Formula  Space group  System  lab value  Theory  Remark  Average volume per atom [Å3/atom]
Ca2AuCuP2  P-6m2  -  -  PBEsol+D3  -  18.7
Cu3Au-type Mn3Pt  -  under uniaxial strain of -1.2% in the [110] direction  unstrained Mn3Pt (Pm-3m): volume = 14.08 Å³/atom (diffraction)  HSE06  -  16.1
Y6Ge3Se2S  C2/m  -  -  PBEsol  -  23.5
CdZn2PBr3  Pm  -  -  WC  -  27.2
calcium iridium rhodium nitride Ca2IrRhN2  Pmmm  -  -  TM  -  15.9
L12 FePd3  -  -  -  PBEsol  -  14.0
chalcopyrite MgSiP2  -  under uniaxial strain of -2.25% in the [001] direction  unstrained MgSiP2 (I-42d): volume = 20.65 Å³/atom (diffraction)  r²SCAN  -  20.6
Hf2Ni intermetallic  I4/mcm  -  volume = 17.95 Å³/atom (diffraction)  r²SCAN+SOC  -  17.7
tantalum sulfide TaS  P6_3/mmc  -  -  mBEEF  -  14.9
K2NaN9  C2/m  -  -  r²SCAN  -  18.1
theta-Al2O3  -  biaxially strained by +1% in the (001) plane  unstrained Al2O3 (C2/m): volume = 9.37 Å³/atom (diffraction)  PET-MAD-S 1.6 (machine-learned potential)  -  9.5
TlAlPAs  Cc  -  -  rVV10  -  26.1
Hf4CoPd intermetallic  P4/mmm  -  -  r²SCAN  -  18.6
yttrium ruthenium gallium carbide YRu2Ga2C  P4/mmm  -  -  r²SCAN  -  15.2
Pb4SnSTe4  R3m  -  -  r²SCAN  -  32.6
brownmillerite Sr2In2O5  -  biaxially strained by -1.2% in the (100) plane  unstrained Sr2In2O5 (Ima2): volume = 15.46 Å³/atom (diffraction)  r²SCAN  -  15.4
TaAlRu3  Cmcm  -  -  r²SCAN  -  14.4
MgPd2Au intermetallic  C2/m  -  -  EAM (force field)  -  16.5
cesium hafnium fluoride Cs2HfF6  P-3m1  -  volume = 19.65 Å³/atom (diffraction)  r²SCAN  -  19.5
tungsten titanium carbide WTiC2  P31m  -  -  rev-vdW-DF2  -  11.2
BeZnSeTe  Pmm2  -  -  PET-OMat-S+D3(BJ) (machine-learned potential)  -  22.1
Zr2TaIn intermetallic  P4/mmm  -  -  r²SCAN  -  21.3
CdHg5S4Te2  P3m1  under uniaxial strain of +1% in the [11-20] direction  -  Stillinger-Weber (force field)  -  27.6
indium nitride In2N  P6_3mc  -  -  mBEEF  -  17.2
yttrium osmium phosphide YOs2P2  I4/mmm  -  -  optB88-vdW  -  16.2
Zr2PdAu3 intermetallic  P4mm  -  -  AM05  -  17.8
gadolinium copper oxide GdCuO2  P6_3/mmc  biaxially strained by -1% in the (0001) plane  -  r²SCAN  -  15.8
barium iridium gold nitride Ba2IrAuN  P4/mmm  -  -  r²SCAN  -  25.1
barium oxide BaO2  Cmcm  -  BaO2 (I4/mmm): volume = 16.33 Å³/atom (diffraction)  HSE06  doubtful: it relaxed to a cell whose proportions differ from the given one's by over 8%  20.8
InGa3PSb3  Cm  -  -  MACE-MPA-0 (machine-learned potential)  -  23.6
Sr2GeO4  P2_1/m  -  -  PBEsol  -  15.5
zirconium tantalum carbide ZrTa2C  P6_3/mmc  -  -  r²SCAN  -  16.2